Calculated properties

HfZrN [Cmmm, orthorhombic], -2.4% biaxial strain parallel to (100) by DFT-PBE (remark: doubtful: it includes the strain energy of another functional's geometry) -> energy relative to the unstrained cell 41.87 meV/atom
1T-hafnium(IV) sulfide [P-3m1, trigonal], biaxially strained by +3% in the (0001) plane, cell otherwise fixed by PBE+D3(BJ) -> hole mass (harmonic mean over directions) 0.750 m_e, energy relative to the unstrained cell 18.07 meV/atom, mean in-plane stress, positive in tension 4.612 GPa
HfTi3O8 [Immm] by GFN1-xTB (tight binding) -> energy relative to the Cmmm order -0.834 meV/atom
ordered Mg0.75Zn0.25O [C2/m, monoclinic], -3.6% biaxial strain parallel to (001) by vdW-DF-C09 -> calculated smallest direct gap 3.926 eV
ordered W0.5Mo0.5S2, isolated sheet, biaxially strained in plane by -1% by GFN1-xTB (tight binding) -> energy relative to the unstrained cell 2.346 meV/atom, mean in-plane stress, positive in tension -1.276 N/m
BST 50/50 [Amm2, orthorhombic], uniaxially strained by -0.5% along [100] by DFT-PBE -> calculated smallest direct gap 2.349 eV; vs measured: BaSrTi2O6 (alloy, Pm-3m): smallest direct gap = 3.96 eV (film, optical transmittance)
Ba2SI2 [Ibam, orthorhombic], uniaxially strained by -3% along [010] by HSE06@PBE -> calculated smallest direct gap 3.841 eV
RuV2WO10 [Pmn2_1, orthorhombic], +3% biaxial strain parallel to (001) by DFT-r2SCAN (remark: doubtful: the average over energy may be far from the value at the Fermi level itself, and can even change the other way) -> density of states within about 0.4 eV of the Fermi level 0.235 states/eV per atom
elemental ruthenium, -1% biaxial strain parallel to (0001) by DFT-PBEsol -> lattice constant a 2.665 Å, lattice constant c 4.268 Å, density 12.79 g/cm³, mean distance to the nearest neighbour 2.631 Å, shortest distance from Ru to its first shell of neighbours 2.631 Å, longest distance from Ru to its first shell of neighbours 2.665 Å; vs measured: unstrained Ru (P63/mmc): density = 12.45 g/cm³ (wrought metal); unstrained Ru (hexagonal, P63/mmc): a = 2.71, c = 4.28 Å
RhPtAl2 [P4/mmm] by SevenNet-0 (machine-learned potential) (remark: doubtful: it relaxed to a cell whose proportions differ from the given one's by over 8%) -> lowest optical phonon at the zone centre (negative if imaginary) 81.27 cm⁻¹
YGa5N6 [P-3m1] by GW (G0W0 from PBE) -> calculated smallest direct gap 1.532 eV
Au3CuI4 [R-3m, rhombohedral] by PET-OMat-S (machine-learned potential) -> lowest optical phonon at the zone centre (negative if imaginary) -41.67 cm⁻¹
CsCl-type TaMo by MS2 -> volume 16.4 Å³ per atom
Mn2CO [P-6m2, hexagonal] by WC (remark: doubtful) -> density of states within about 0.2 eV of the Fermi level 0.261 states/eV per atom, spin polarisation near the Fermi level -51.51 %
In4GaP3Sb2 [R3m, rhombohedral], -4.5% biaxial strain parallel to (11-20) by WC -> energy relative to the unstrained cell 36.85 meV/atom, mean in-plane stress, positive in tension -4.606 GPa
LaBiSc2O6 [P-3m1, trigonal] by DFT-r2SCAN -> calculated smallest direct gap 2.584 eV
GeSiCS, isolated sheet by PET-OMat-S (machine-learned potential) -> mean in-plane Young's modulus of the sheet 80.56 N/m
RuNiAl2 [P4/mmm, tetragonal], -1.6% biaxial strain parallel to (001) by DFT-PBEsol -> density of states within about 0.2 eV of the Fermi level 0.355 states/eV per atom, mean Fermi velocity 5.302 10⁵ m/s, energy relative to the unstrained cell 6.913 meV/atom, mean in-plane stress, positive in tension -5.784 GPa
TiV3O8 [P2/m] by DFT (LDA) -> calculated band gap 0.00 eV
Sc3CoBC3 [Cm, monoclinic], uniaxially strained by +1.5% along [100] by PET-OMat-S (machine-learned potential) -> energy relative to the unstrained cell 1.936 meV/atom, uniaxial stress, positive in tension 3.601 GPa
ordered Mo0.5W0.5Te2, isolated sheet, biaxially strained in plane by -1.5% by PET-MAD-S 1.6 (machine-learned potential) (remark: without LO-TO splitting) -> highest zone-center phonon 272 cm⁻¹
ordered Ga0.25Al0.75N [Pm, monoclinic] by DFT-PBE -> electron effective mass 0.27 electron masses
In2GaSb3 [P3m1, trigonal], biaxially strained by +3% in the (0001) plane, cell otherwise fixed by DFT-PBEsol -> mean in-plane stress, positive in tension 2.774 GPa
Cu2In2O5 [P6_3/mmc, hexagonal] by MACE-MPA-0 (machine-learned potential) -> bulk modulus 125 GPa